LuCoH3 (Cmcm), (100) surface plane, film 7.1 angstroms in thickness
functional: HSE06
ionization potential: 3.45 eV

NaCaClBr2 (Cmcm), (100) surface, 4.1 Å film
functional: HSEsol
ionization potential: 7.62 eV

Fr5HF4 (I4/m), (001) surface plane, film 12.3 angstroms in thickness
functional: HSE06
ionization potential: 3.79 eV

AgNiO2 (C2/m), (100) surface, 10.4 Å film
functional: HSE06
remark: doubtful: this k-mesh is coarse for a metal
ionization potential: 6.08 eV

β-UCdO4, (010) surface plane, film 7.1 angstroms in thickness
functional: PBEsol
ionization potential: 6.83 eV

InAl3As4 (P3m1), (11-20) surface plane, film 4.1 angstroms in thickness
functional: N12-SX
ionization potential: 5.94 eV

PbSn4Se5 (C2/m), (100) surface plane, film 6.1 angstroms in thickness
functional: r²SCAN
remark: doubtful: the cells may differ in a second way, such as a distortion that only some of them made, so their differences needn't come from the stated change
ionization potential: 4.94 eV

MgZrN2 (Pnma), (001) surface plane, film 11.1 angstroms in thickness
functional: r²SCAN
ionization potential: 3.72 eV

Cd2SeTe (Pmc21), (010) surface, 7.7 Å film
functional: LDA
ionization potential: 5.49 eV

Ga2Si2O7 (C2/m), (110) surface plane, film 14.5 angstroms in thickness
functional: r²SCAN
ionization potential: 8.25 eV

arsenopyrite-type RhP2, (100) surface plane, film 10.6 angstroms in thickness
functional: optB88-vdW
ionization potential: 5.46 eV

SnO2 (Pnma), (001) surface, 16.9 Å film
functional: PBEsol
ionization potential: 8.07 eV
experiment: SnO2 (P42/mnm): ionisation energy 8.6 eV

Ag3PTe4 (Pmn21), (100) surface plane, film 8.6 angstroms in thickness
functional: HSE03
ionization potential: 4.77 eV

Cd2SnSiAs4 (I-4), (100) surface plane, film 12.0 angstroms in thickness
functional: HSE06
ionization potential: 5.05 eV

Ga3AlPSb3 (P3m1), (11-20) surface plane, film 4.2 angstroms in thickness
functional: PBEsol
ionization potential: 5.27 eV

YTiF6 (Fm-3m), (001) surface plane, film 8.2 angstroms in thickness
functional: PBEsol
ionization potential: 3.92 eV

Cs3H2F (I4/mmm), (100) surface plane, film 10.8 angstroms in thickness
functional: HSEsol
ionization potential: 3.35 eV

SnSeS, free-standing 2D crystal
functional: rSCAN
ionization potential: 6.55 eV

Ga3AlN4 (Cm), (010) surface, 4.7 Å film
functional: PBEsol
ionization potential: 5.58 eV

CsPbTlBr6 (P312), (11-20) surface plane, film 7.5 angstroms in thickness
functional: HSE06
ionization potential: 7.34 eV

MgCdZn3Te5, thin film exposing the (010) face, slab thickness of about 9 Å, indexed in the ordered cell, Te atoms nearest the surface replaced with Se
functional: LDA
ionization potential: 5.63 eV

ceria (CeO2) (Fm-3m), (111) surface plane, film 12.5 angstroms in thickness
functional: HSE06
ionization potential: 7.23 eV
experiment: CeO2 (Fm-3m): ionisation energy 7.7 eV (film, (111) face, photoelectron spectroscopy)

Cs2GeCl5Br (I4mm), (100) surface, 7.3 Å film
functional: LDA
ionization potential: 6.82 eV

Cs2SrMnBr6 (P-3m1), (10-10) surface plane, film 20.0 angstroms in thickness
functional: HISS
ionization potential: 6.65 eV